Formula, Space group, System, Method, Remark, Result, experimental value
L10 PtZn, "P4/mmm, #123", (001) plane strained biaxially by +1%, DFT-PBE, -, calculated E_gap 0.00 eV, -
Na₂PdAs₂, "Cmcm, #63", -, DFT-PBE, -, B0 26 GPa, -
GeTi₂O₆, "C222, #21", -, SevenNet-l3i5 (machine-learned potential), without LO-TO splitting, top zone-centre optical mode 970 cm-1, -
Si, "Pm3̄m, #221", initialized in Pm-3m symmetry, DFT (LDA), -, DOS near EF (about ±0.4 eV) 0.429 states/eV per atom, -
RuCoIr₂Si₈, "P2/m, #10", uniaxial [010] strain of -1.5%, DFT-PBE, -, volume 14.8 A^3/atom, -
SiGeN2F2, Cmmm, at 3 GPa, HSE06@PBE, -, calculated E_gap 2.80 eV, -
Zr₄CAs₄, "I4/mmm, #139", under an applied pressure of 0.5 GPa, DFT-PBEsol, -, ΔV/V0 -0.594 %, -
monoclinic wolframite ScNbO₄, -, (001) plane strained biaxially by -1%, HSEsol, -, calculated Eg (direct) 5.021 eV, "unstrained ScNbO4 (monoclinic wolframite-type, P2/c): band gap = 4.8 eV (powder, UV-vis diffuse reflectance)"
NiO, "R3̄m, #166", uniaxial [112̄0] strain of -2%, DFT-PBEsol, doubtful, electron effective mass m* 0.91 m₀, -
WMoV2O8, Cmmm, -, PET-OMat-S (machine-learned potential), doubtful: it relaxed to a cell whose proportions differ from the given one's by over 8%, G_VRH 65.20 GPa; VRH Young's modulus 176.1 GPa, -
HfZrC₂, "P4/mmm, #123", -, DFT-PBEsol, -, volume 12.5 A^3/atom, -
GaSe, -, two-dimensional structure, PBE0@PBE, -, calculated Eg (direct) 3.811 eV, -
GaTe, -, two-dimensional structure, DFT-PBE, -, EA 3.92 eV, -
BaZnCd2O4, P4/mmm, -, MACE-MPA-0 (machine-learned potential), -, lowest optical-branch frequency at the BZ center (negative for an imaginary mode) -174.2 cm-1, -
AuInSn, "Cm, #8", (001) plane strained biaxially by +2%, DFT-PBEsol, -, calculated E_gap 0.00 eV, -
rutile TiO₂, "P4₂/mnm, #136", -, DFT-PBEsol, without LO-TO splitting, top zone-centre optical mode 794 cm-1, "highest zone-centre phonon = 826 cm⁻¹ (rutile, B2g, highest Raman-active mode)"
rutile SnO₂, "P4₂/mnm, #136", -, DFT (LDA), -, lowest optical-branch frequency at the BZ center (negative for an imaginary mode) 31.93 cm-1, -
HT-clinoenstatite MgSiO₃, -, (001) plane strained biaxially by +1.5%, rigid-ion Morse (force field), -, volume 11.3 A^3/atom, unstrained MgSiO3 (Pbca): volume = 10.42 Å³/atom (diffraction)
ZrSiC₂, "P3m1, #156", -, DFT-PBEsol, -, E_form -0.04 eV/atom, -
La2ScAlO6, C2/m, -, mBJ, doubtful, electron effective mass m* 1.40 m₀, -
CsCl-type SiCo, Pm-3m, -, MACE-MPA-0 (machine-learned potential), -, volume 10.4 A^3/atom, -
HfSeS, "P3̄m1, #164", "(0001) biaxial strain, ε∥ = -4.5%, ε⊥ = 0", PET-OMat-S+D3(BJ) (machine-learned potential), -, ΔE vs. the undeformed cell 47.26 meV per atom; mean in-plane stress (negative in compression) -8.017 GPa, -
AuI, "P4₂/ncm, #138", (001) plane strained biaxially by +3%, PET-OMat-S+D3(BJ) (machine-learned potential), -, ΔE vs. the undeformed cell 2.915 meV per atom; mean in-plane stress (negative in compression) 0.427 GPa, -
VSeS, P-6m2, on the lattice of WSeS, optB86b-vdW, -, DOS near EF (about ±0.4 eV) 0.522 states/eV per atom; spin polarization ratio near the Fermi energy -11.31 %; maximum site-projected spin moment 0.785 Bohr magnetons, -
B2 MgLi, -, -, DFT (r2SCAN), -, DOS near EF (about ±0.2 eV) 0.385 states/eV per atom; Fermi-surface average of vF 9.623 10⁵ m/s, -
Ni₂AgSn, "F4̄3m, #216", -, WC, -, volume 14.5 A^3/atom, -
Ta₂AuCu, "Pmmm, #47", -, MACE-MPA-0 (machine-learned potential), -, E_form 0.04 eV/atom, -
Ga₄AlAs₅, "Imm2, #44", uniaxial [100] strain of -0.75%, DFT (r2SCAN), -, calculated E_gap 1.14 eV, "Al0.2Ga0.8As (alloy, F-43m): band gap = 1.7 eV (film, host layers of quantum well solar cell)"
AlBN₂, "C2/m, #12", -, rev-vdW-DF2, -, volume 10.9 A^3/atom, -
VMoC₂, "R3̄m, #166", -, PET-OMat-S (machine-learned potential), -, G_VRH 183.6 GPa; VRH Young's modulus 454.3 GPa; elastic constant C11 521.5 GPa; elastic constant C12 152.6 GPa; elastic constant C13 185.2 GPa; elastic constant C33 502.6 GPa, -
NiAs-type SnCu, -, -, PET-OMat-S (machine-learned potential), without LO-TO splitting, top zone-centre optical mode 208 cm-1, -
CuIn₂PS₂, "I4̄m2, #119", -, PET-MAD-S 1.6 (machine-learned potential), -, lowest optical-branch frequency at the BZ center (negative for an imaginary mode) 58.92 cm-1, -